DFT results

HfSnS₃Se in #8, -1% biaxial strain in the (001) plane by rev-vdW-DF2 => volume 23.2 Å³/atom
cubic BaFeO₃ in #221, spins alternating (111) planes by DFT-PBEsol => volume 12.0 Å³/atom; vs expt.: BaFeO3 (R3m): volume 13.08 Å³/atom (293 K, diffraction)
Ga2Si2O7 in C2/c by MACE-MPA-0 (machine-learned potential) => volume 11.4 Å³/atom
CsCl-type AgCd by DFT (LDA) => volume 17.5 Å³/atom; vs expt.: volume 18.46 Å³/atom (diffraction)
Sn5O6 in P21/c, -1% uniaxial strain along [001] by MACE-MPA-0+D3(BJ) (machine-learned potential) => volume 17.7 Å³/atom
InGa4P5 in R3m, at 0.5 GPa by GFN1-xTB (tight binding) => volume 22.8 Å³/atom
ordered Ga₀.₅AlIn₀.₅O₃ in #146 by DFT-r2SCAN => volume 9.8 Å³/atom
Ba2YCu3O8 in P4/mmm, at 8 GPa by DFT-r2SCAN => volume 11.7 Å³/atom